r2SCAN gives ThCo2Be3Al6 (P6/mmm) a magnetic moment per atom of 0.00 μ_B/atom.
r2SCAN predicts that the (010) face of BaCd2O3 (Immm) has a surface energy of 0.72 J m-2.
r2SCAN predicts that the (021) face of La3Fe2Sb6 (P21/m) has a surface energy of 0.73 J m-2.
r2SCAN gives fcc La (Fm-3m) an atomic volume of 36.9 A^3/atom. Measurements on it find a volume of 37.30 Å³/atom (diffraction).
a calculation of effective masses (r²SCAN on HSE06's structure, without spin-orbit coupling) predicts that GaAl2N3 (Cmc21) has a separation ΔE between the top valence band and the next lower band at the hole band edge of 0.11 eV.
r²SCANh predicts that Sr23ThPoTe7O48 (P-1) has a mass density of 5.70 g/cc and an energy relative to competing phases of 32 meV atom⁻¹.
r2SCAN predicts that the (120) face of LiZn4AuSi4F30 (P-1) has a semilocal ionisation potential IP = E_vac − EV of 10.55 eV and a χ (semilocal DFT) of 8.41 eV.
r2SCAN predicts that La4Ru (I41/amd) has a ΔEf of -0.24 eV/atom.